Simulation summary

Sc5S2 (space group C2/c), (001) facet, 12.4 Å thin film
functional: HSE06 hybrid DFT
work function φ: 3.36 eV

BaPdO3 (space group P63mc)
functional: mBEEF
remark: doubtful: it includes the strain energy of another functional's geometry
E_f: -1.78 eV/atom

Ag2CdGeS4 (space group I-42m), neutral cadmium vacancy, 32 atoms/cell
functional: HSE06 hybrid DFT
theoretical largest gap near EF: 1.600 eV
theoretical energy separation between the highest filled and lowest empty states: 0.000 eV
expt.: undoped Ag2CdGeS4 (Pna21): band gap 2.32 eV (UV/vis/NIR diffuse reflectance)

NiAu2 (space group C2/m)
functional: EAM (force field)
min. optical phonon freq. at Γ (imag. as negative): 49.88 1/cm

MoFePtNi (space group I-4m2), (100) facet, 3.6 Å thin film
functional: BEEF-vdW
work function φ: 4.92 eV

Ta3WMo2 (space group Cmmm), (100) surface, 9.2 Å film
functional: HSE06 hybrid DFT
theoretical VBM–CBM gap: 0.00 eV

V5S4 (space group I4/m), Sn substituting for V (7-fold site), 1 in 15
functional: r2SCAN meta-GGA
D(E) averaged from about 0.4 eV below to about 0.4 eV above EF: 0.663 states/eV per atom

M-yttrium tantalate
functional: SOGGA11
E_f: -2.91 eV/atom
expt.: formation enthalpy -2067 kJ/mol (powder, 298 K, oxide melt solution calorimetry)

RhCuSe4 (space group P2/m), (100) surface, 19.2 Å film
functional: TM
work function φ: 5.78 eV

Rb4AuICl2 (space group P2/m), Te substituting for Cl (site 2 of 2), 1 in 8
functional: N12
remark: doubtful: it includes the strain energy of another functional's geometry
substitutional energy: 3.40 eV

WPt (space group Pmma)
functional: vdW-DF2
mean atomic volume: 16.8 Å3/atom

Hf2ZrW3C6 (space group C2/m), neutral W vacancy (site 2 of 2), 24-atom cell
functional: r2SCAN-L
D(E) averaged from about 0.4 eV below to about 0.4 eV above EF: 0.248 states/eV per atom

Na2HgF4 (space group C2/m)
functional: SevenNet-0 (machine-learned potential)
min. optical phonon freq. at Γ (imag. as negative): 63.60 1/cm

Zr2Sn, (100) film, about 8 Å thick, with Pb for the outermost Sn
functional: HSE06 hybrid DFT
work function φ: 3.86 eV

ZrCrAlC (space group P-6m2)
functional: GGA-PBEsol
theoretical VBM–CBM gap: 0.00 eV

AsP (space group C2/m), 2D sheet, N = 3 layers
functional: r2SCAN+D3(BJ)
electron affinity (EA): 4.32 eV